DFT results

| Formula | Space group | Case | experiment | Theory | Remark | Result |
|---|---|---|---|---|---|---|
| Ga2S2Te | #109 | ε_biax = -3.6% in the (001) plane, all other strains zero | - | MACE-MPA-0+D3(BJ) (machine-learned potential) | - | energy relative to the unstrained cell 17.39 meV/atom; mean in-plane stress, positive in tension -3.232 GPa |
| SnGeSi5C5 | Cm | -1% biaxial strain in the (001) plane | - | vdW-DF-cx | - | density of states within about 0.4 eV of the Fermi level 0.144 states/eV per atom |
| hexagonal WO3 | P6/mmm | at 1.5 GPa | WO3 (P21/c) at ambient pressure: smallest direct gap = 3.5 eV (direct optical gap, photoelectrochemical) | HSE | - | calculated smallest direct gap 2.496 eV |
| TiSiC2 | #160 | constrained to the HfSiC2 lattice | - | GGA-PBEsol | - | calculated smallest direct gap 1.298 eV |
| Hf4ZrTa5Si6 | #143 | +3.6% isotropic strain within the (0001) plane | - | PET-OMat-S (machine-learned potential) | - | energy relative to the unstrained cell 45.65 meV/atom; mean in-plane stress, positive in tension 11.09 GPa |
| Ga3PAs2 | #156 | sheared by +1.12% between the [1-100] and [0001] axes | - | GFN1-xTB (tight binding) | - | energy relative to the unstrained cell 0.255 meV/atom; shear stress 0.317 GPa |
| LaCuSn | P63/mmc | - | a = 4.583, c = 8.173 Å (powder and single-crystal XRD) | GGA-PBEsol | - | lattice constant a 4.537 Å; lattice constant c 8.098 Å; density 7.388 g/cm³; mean distance to the nearest neighbour 2.850 Å |
| WSiC2 | #156 | ordered, space group P3m1, 38% unlike pairs | - | GGA-PBE | doubtful: it includes the strain energy of another functional's geometry | energy of formation 0.25 eV/atom |
| KLaO2 | #166 | - | volume = 18.49 Å³/atom (diffraction) | r²SCAN | - | volume 18.6 Å³/atom |
| ordered SnS1.5Se0.5 | #156 | ε_biax = +2% in the (0001) plane, all other strains zero | - | PBE+D3(BJ) | - | mean distance to the nearest neighbour 2.641 Å; shortest distance from S to its first shell of neighbours 2.615 Å; longest distance from S to its first shell of neighbours 2.620 Å |
| L10 FePd | - | - | ordered moment = 3.01 μB (for Fe, extrapolated from room temperature to 0 K, by neutron diffraction) | GGA-PBE | - | density of states within about 0.2 eV of the Fermi level 0.621 states/eV per atom; mean Fermi velocity 4.823 10⁵ m/s; spin polarisation near the Fermi level -57.23 %; largest spin moment on one atom 2.872 μB |
| CuGe4Se3Te2 | #160 | - | - | PET-OMAD-S (machine-learned potential) | - | lowest optical phonon at the zone centre (negative if imaginary) 24.38 cm⁻¹ |
| cubic perovskite AlLaO3 | - | - | - | r2SCAN+rVV10 | doubtful | hole mass (harmonic mean over directions) 0.902 m_e |
| PbSi3C4 | P3m1 | -0.75% uniaxial strain along [11-20] | - | GFN1-xTB (tight binding) | - | energy relative to the unstrained cell 0.657 meV/atom; uniaxial stress, positive in tension -2.249 GPa |
| rutile WO2 | #136 | +2.4% isotropic strain within the (001) plane | - | GGA-PBEsol | - | energy relative to the unstrained cell 26.17 meV/atom; mean in-plane stress, positive in tension 15.78 GPa |
| CaPbZr2O6 | #25 | - | - | LDA | doubtful: it includes the strain energy of another functional's geometry | energy of formation -3.15 eV/atom |
| GaH2F | #123 | - | - | GGA-PBE | doubtful | density 3.202 g/cm³; mean distance to the nearest neighbour 1.787 Å; lattice constant a 3.437 Å; mean distance from the Ga site to its 4 nearest neighbours 1.718 Å |
| wurtzite Si0.5Ge0.5 | #186 | - | - | GGA-PBE | - | density 3.820 g/cm³; mean distance to the nearest neighbour 2.418 Å; lattice constant a 3.942 Å; lattice constant c 6.508 Å; mean distance from the Ge site to its 4 nearest neighbours 2.423 Å |
| Bi2Te3 | - | two-dimensional (2D) nanosheet | - | r2SCAN+D3(BJ) | - | electron affinity 4.09 eV |
| In5GaP6 | #6 | uniaxial ε_[010] = -4.5%, ε_⊥ = 0 | - | HSE06@PBE | - | calculated smallest direct gap 1.524 eV |
| In3B5N8 | #156 | - | - | PBE+D3(BJ) | - | density of states within about 0.4 eV of the Fermi level 0.254 states/eV per atom |
| σ-Ni2P2O7 | #14 | ε_biax = +2% in the (001) plane, all other strains zero | - | PBE+U | not the ground state | net moment 0.36 μB/atom |
| LiTaN2 | #166 | - | - | TPSS | - | calculated smallest direct gap 1.948 eV |
| Ag3Au3Sn2 | R3m | - | - | PET-OMat-S (machine-learned potential) | - | energy of formation -0.02 eV/atom |
| LaYAl2O6 | R32 | - | - | GW (G0W0@PBE) | - | calculated band gap 6.89 eV |
| B1 ScN | - | ε_biax = +2% in the (001) plane, all other strains zero | unstrained ScN (rock-salt, Fm-3m): smallest direct gap = 2.1 eV | HSE | - | calculated smallest direct gap 2.042 eV |
| Pb3S2Se | #164 | - | - | optB88-vdW | - | lowest optical phonon at the zone centre (negative if imaginary) 45.64 cm⁻¹ |
| ordered GeSe0.75S0.25 | #2 | - | - | PET-MAD-S 1.6 (machine-learned potential) | doubtful: it includes the strain energy of another functional's geometry | energy relative to the Pm order -1.003 meV/atom |
| Ag2InSn | #65 | -1% isotropic strain within the (010) plane | - | r²SCAN | - | lattice constant a 6.118 Å; lattice constant b 8.738 Å; lattice constant c 3.123 Å; density 8.936 g/cm³; mean distance to the nearest neighbour 3.059 Å; shortest distance from Sn to its first shell of neighbours 3.059 Å |
| ordered AlTe0.25Se0.375S0.375 | #156 | - | - | PET-OMat-S+D3(BJ) (machine-learned potential) | - | bulk modulus 31 GPa |
| Fe3PtCo | #99 | - | - | GGA-PBEsol | - | calculated band gap 0.00 eV |
| TaSi3C4 | P3m1 | -0.8% uniaxial strain along [0001] | - | GGA-PBE | - | density of states within about 0.2 eV of the Fermi level 0.336 states/eV per atom |